Simulation summary

r2SCAN+U gives the nickel manganese oxide Ni3MnO4 (Pm-3m) a largest atomic moment of 4.16 μB, a magnetisation of 0.00 T and a lead of parallel spins over the best other order of -84 meV per magnetic atom.
r2SCAN predicts that ZrCr2H4 (I41/a) has a largest atomic moment of 2.52 μB, a magnetisation of 0.00 T, a size of the spin polarisation at Fermi level of 0.0 % and a lead of parallel spins over the best other order of -279 meV per magnetic atom.
LDA gives CoCu2Ga4 (P4/mmm) a largest atomic moment of 0.45 μB, a magnetisation of 0.00 T, a size of the spin polarisation at Fermi level of 0.0 % and a lead of parallel spins over the best other order of -2 meV per magnetic atom.
PBEsol predicts that the cesium iron arsenide CsFe2As2 (I4/mmm) has a largest atomic moment of 1.00 μB, a magnetisation of 0.00 T, a size of the spin polarisation at Fermi level of 0.0 % and a lead of parallel spins over the best other order of -10 meV per magnetic atom.
r2SCAN gives the lithium rhodium fluoride Li2RhF (R-3m) a largest atomic moment of 0.36 μB and a size of the spin polarisation at Fermi level of 25 %.
PBE predicts that intermetallic Mn2PtAu (P4/mmm) has a largest atomic moment of 3.81 μB, a magnetisation of 0.00 T, a size of the spin polarisation at Fermi level of 0.0 % and a lead of parallel spins over the best other order of -187 meV per magnetic atom.
In experiments on Mn2As (P4/nmm), the ordered moment is 3.5 μB (Cu2Sb (C38) type, for Mn, 298 K, B site, neutron diffraction). r2SCAN predicts that the manganese arsenide Mn2As (P4/nmm) (remark: the magnetic order is undecided) has a largest atomic moment of 3.99 μB, a magnetisation of 0.00 T, a size of the spin polarisation at Fermi level of 0.0 % and a lead of parallel spins over the best other order of -121 meV per magnetic atom.
r2SCAN gives MgCu2-type BaRh2 a largest atomic moment of 0.28 μB, a magnetisation of 0.10 T, a size of the spin polarisation at Fermi level of 34 % and a lead of parallel spins over the best other order of 8.9 meV per magnetic atom.
r2SCAN+U gives the lithium nickel titanium oxide Li2NiTiO4 (P2/c) a largest atomic moment of 1.69 μB, a magnetisation of 0.00 T and a lead of parallel spins over the best other order of -4 meV per magnetic atom.
r2SCAN gives Ti3Nb2Mo (P3m1) (remark: the magnetic order is undecided) a largest atomic moment of 0.28 μB, a magnetisation of 0.04 T, a size of the spin polarisation at Fermi level of 12 % and a lead of parallel spins over the best other order of 1 meV per magnetic atom.
r2SCANh predicts that the iridium platinum boride Ir2Pt7B (R3m) has a largest atomic moment of 0.57 μB and a magnetisation of 0.31 T.
r2SCAN gives intermetallic ScIn (P4/mmm) a largest atomic moment of 0.40 μB, a magnetisation of 0.00 T, a size of the spin polarisation at Fermi level of 0.0 % and a lead of parallel spins over the best other order of -4 meV per magnetic atom.
r2SCAN gives the scandium titanium nitride ScTiN (P3m1) a largest atomic moment of 0.10 μB, a magnetisation of 0.09 T and a size of the spin polarisation at Fermi level of 54 %.
r2SCAN gives the thallium nickel sulfide TlNi2S2 (I4/mmm) a largest atomic moment of 0.53 μB, a magnetisation of 0.00 T, a size of the spin polarisation at Fermi level of 0.0 % and a lead of parallel spins over the best other order of -8 meV per magnetic atom.
In experiments on Ba2IrO4 (I4/mmm), the ordered moment is 0.34 μB (for Ir, muon spin rotation). r2SCAN gives the barium iridium oxide Ba2IrO4 (I4/mmm) (remark: the magnetic order is undecided) a largest atomic moment of 0.40 μB, a magnetisation of 0.09 T, a size of the spin polarisation at Fermi level of 33 % and a lead of parallel spins over the best other order of 0.0 meV per magnetic atom.
r2SCAN predicts that ThMn2SiAs4 (I-42m) has a largest atomic moment of 4.08 μB, a magnetisation of 0.00 T and a lead of parallel spins over the best other order of -93 meV per magnetic atom.